Calculated properties

## zinc-blende cadmium sulphide (F-43m)
LDA results
volume per atom: 24 Å³/atom
experiment: volume 24.81 Å³/atom (diffraction)

## orthorhombic SnPbCs2IBr5 (Pmmm)
GGA-PBEsol results
volume per atom: 41 Å³/atom

## cubic NiSi2 (nickel disilicide) (Fm-3m)
GGA-PBEsol results
volume per atom: 13 Å³/atom
experiment: volume 13.17 Å³/atom (diffraction)

## tetragonal tin silicide (SnSi2) (I41/amd)
GGA-PBEsol results
volume per atom: 24 Å³/atom

## Ag6InSn (P4/mmm)
GGA-PBEsol results
volume per atom: 18 Å³/atom

## pyrite copper disulfide
r²SCAN results
volume per atom: 16 Å³/atom
experiment: volume 16.17 Å³/atom (diffraction)

## hexagonal scandium iron antimonide (Sc6FeSb2) (P-62m)
GGA-PBE results
volume per atom: 22 Å³/atom
experiment: volume 21.81 Å³/atom (diffraction)

## tetragonal niobium nickel tin silicide (Nb8Ni2SnSi) (P422)
BLYP results
volume per atom: 18 Å³/atom